Simulation summary

## Bi2Se3, ultrathin sheet, untwisted bilayer, Se over a subsurface Se site of the other layer
PBE+D4 results
E_vac − E_CBM: 5.07 eV

## ordered Sn0.5Ge0.5Se0.5Te0.25S0.25 (Pm), 1/1 superlattice
r²SCAN+rVV10 results
mean separation ⟨d⟩ between tellurium and its 3 closest neighbors: 2.747 Å
mean separation ⟨d⟩ between sulfur and its 3 closest neighbors: 2.642 Å

## WGeSi (Cmmm)
GGA-PBEsol results
calculated Eg: 0.00 eV

## CaCl2-type CaBr2 (Pnnm)
r²SCAN results
calculated Eg: 5.19 eV

## EuIn2Ge2 (P4mm)
GGA-PBEsol results
D(E) averaged from about 0.4 eV below to about 0.4 eV above EF: 0.694 states/eV per atom
degree of spin polarisation around EF: 69.60 %
largest single-site spin moment (m_max): 6.576 Bohr magnetons

## TiSe2, sheet, two layers, turned 180°, Se over a deeper Se
r²SCAN+D3(BJ) results
remark: doubtful
vacuum work function: 5.40 eV

## ZrNbCN (Pmm2), 2/2 superlattice
WC results
D(E) averaged from about 0.4 eV below to about 0.4 eV above EF: 0.347 states/eV per atom

## PtS2, ultrathin sheet
MS2 results
E_vac − E_CBM: 4.49 eV

## ordered Si0.5Ge0.5O2 (F-43m)
GGA-PBEsol results
formation enthalpy: -2.22 eV atom⁻¹

## ZrS2, ultrathin sheet, bilayer, one layer rotated by 180°, S over deeper-lying S
HSE results
IP: 6.99 eV

## ordered In0.5Ga0.5BPSb (P3m1), 1/1 superlattice
PET-MAD-S 1.6 (machine-learned potential) results
atomic volume: 20.4 Å3/atom

## FeB-type HfSi (Pnma)
rev-vdW-DF2 results
calculated Eg: 0.00 eV

## BP, ultrathin sheet, bilayer, 180° twist, B on top of B
HSE results
IP: 5.47 eV

## ordered In0.5Al0.5P0.5Sb0.5 (P3m1)
GGA-PBE results
density ρ: 4.332 g/cm^3
⟨dNN⟩: 2.516 Å
cell parameter a: 4.300 Å
length of lattice vector c: 7.050 Å
⟨dNN⟩ for P: 2.390 Å

## LaPtSi (I41md)
r²SCAN results
density ρ: 9.021 g/cm^3
⟨dNN⟩: 2.693 Å
cell parameter a: 4.278 Å
length of lattice vector c: 14.57 Å
mean separation ⟨d⟩ between silicon and its 3 closest neighbors: 2.449 Å
observed: a = 4.25, c = 14.525 Å (polycrystal, powder XRD)

## WTe2, ultrathin sheet
LDA results
E_vac − E_CBM: 3.87 eV

## FeCoPdNi (Pmmm)
GGA-PBEsol results
total magnetic moment per atom: 1.38 μB/atom
observed: Fe0.25Co0.25Ni0.25Pd0.25 (alloy, Fm-3m): saturation moment per atom 1.478 μB (magnetization isotherm at 50 K)

## WSTe, ultrathin sheet, bilayer, 180° twist, S above a hollow site
HSE results
remark: doubtful
IP: 3.41 eV

## cubic CsSnCl3 (Pm-3m)
GGA-PBEsol results
cell parameter a: 5.504 Å
density ρ: 3.564 g/cm^3
⟨dNN⟩: 2.980 Å
mean separation ⟨d⟩ between tin and its 6 closest neighbors: 2.752 Å
observed: a = 5.589 Å (powder XRD); CsSnCl3 (monoclinic, P21/c): density 3.45 g/cm³ (single crystal, directly measured density)

## Ni
PET-OMat-S (machine-learned potential) results
atomic volume: 10.8 Å3/atom
observed: volume 10.94 Å³/atom (diffraction)

## TiNbCo2Pt2Al2 (Pmmm), 2/2 superlattice
LDA results
remark: doubtful: it includes the strain energy of another functional's geometry
formation enthalpy: -0.54 eV atom⁻¹

## BN, ultrathin sheet, two monolayers in the same orientation, nitrogen above nitrogen
HSE results
remark: doubtful: the step to a band edge, which was taken from another method's bands, may not hold here
calculated Eg: 5.45 eV

## Zr4CN3 (C2/m)
GGA-PBEsol results
calculated Eg: 0.00 eV

## α-Ta
GGA-PBEsol results
density ρ: 16.98 g/cm^3
⟨dNN⟩: 2.843 Å
cell parameter a: 3.283 Å
mean separation ⟨d⟩ between tantalum and its 8 closest neighbors: 2.843 Å
observed: density 16.65 g/cm³ (bcc), a = 3.296 Å (bcc)